Simulation summary

According to PBEsol-1/2, monoclinic ZnWO4 (geometry optimized with r2SCAN) has a calculated smallest direct gap of 4.64 eV.
According to DD-r2SCANH with spin-orbit coupling, wolframite InTaO4 (space group P2/c, #13) (geometry optimized with r2SCAN) has a calculated E_g of 6.21 eV.
According to BLYP, GdPdBi (space group F-43m, #216) has a calculated E_g of 0.00 eV. Experiment gives GdPdBi (F-43m) a band gap of 0.07 eV (polycrystal, thermal activation of resistivity above room temperature).
At the vdW-DF2 level, hexagonal CrH (space group P63/mmc, #194) shows a lattice parameter a of 2.722 Å and a c lattice constant of 4.435 Å. Experiment gives it a = 2.719, c = 4.433 Å (powder, 8 K, neutron diffraction).